Benchmark for BaTe3 (P-421m)

Lattice constant a
- calculated, PBEsol: 7.882 Å
- experiment: 7.915 Å

Lattice constant c
- calculated, PBEsol: 4.246 Å
- experiment: 4.43 Å